Calculated properties

Within r²SCAN, MgAl2GeN4 (I-42m) is found to have a phonon thermal conductivity κ$_{ph}$ in the direction where it is highest, from the Boltzmann equation with r2SCAN at room temperature of 93.58 W m⁻¹ K⁻¹. Within Boltzmann equation in r²SCAN, with Bi's mass set to 74.9, Bi$_{2}$CaMn$_{2}$ (P-3m1, No. 164) (temperature: 300, mass of: Bi, mass: 74.9) (remark: without scattering by spins) is found to have a b-direction κ$_{ph}$ at room temperature from the Peierls–Boltzmann equation at the r²SCAN level, with one element assigned a different atomic mass of 4.00 W m⁻¹ K⁻¹ and a κ$_{L}$ along c at room temperature (r2SCAN BTE, mass of one atomic species changed) of 3.94 W m⁻¹ K⁻¹. Lu3Th (P63/mmc) was studied in r²SCAN, from the optical spectrum, where its ω$_{p}$,intra equals 2.72 eV. Within r²SCAN+rVV10, GaAl2P3 (Cc) is found to have an E$_{form}$ of -0.65 eV atom⁻¹. Within r²SCAN, N$_{6}$YZr$_{4}$ (Cmcm, No. 63) is found to have an E$_{form}$ of -1.92 eV atom⁻¹. Ti2CdC (P63/mmc) was studied in r²SCAN, where its calculated energy gap equals 0.00 eV. O$_{8}$SnZr$_{3}$(111) (P1, No. 1) was studied in r²SCAN, where its surface energy per unit area equals 1.39 J/m2. Cu$_{7}$Zn$_{9}$ (Pm-3m, No. 221) (pH: 7) was studied in a Pourbaix diagram (r²SCAN, with tabulated energies of ions and oxides), where its thermodynamic driving force for aqueous decomposition at pH 7 and a potential of 1.23 V equals 2.47 eV atom⁻¹, its fraction of atoms, not counting oxygen and hydrogen, that pass into solution or the gas phase at pH 7 and a potential of 1.23 V equals 56 % and its volume ratio of oxygen-containing solid products to the parent phase at pH 7 and 1.23 V equals 0.7. Within Boltzmann equation in r²SCAN+rVV10, SiSnTe$_{3}$ (P-31m, No. 162) is found to have a r2SCAN BTE coherent share of κ$_{lat}$ at room temperature of 4.59 % and a r2SCAN average phonon linewidth-to-frequency ratio at room temperature of 1.6 %. As$_{2}$Ni$_{2}$O$_{8}$Sr (I4$_{1}$cd, No. 110) was studied in r²SCAN+U, where its bulk elastic modulus equals 108 GPa. Within r²SCAN, FeRh4Ga3 (P4/mmm) is found to have a maximum on-site magnetic moment of 3.40 Bohr magnetons, a magnetization of 0.00 T, a spin polarization ratio at the Fermi energy (absolute value) of 0.00 % and a FM stabilisation energy against the most favourable competing order of -25 meV per magnetic atom. La$_{12}$Ni$_{6}$Zn (Im-3, No. 204) was studied in r²SCAN, where its volume per atom equals 27.6 Å³/atom.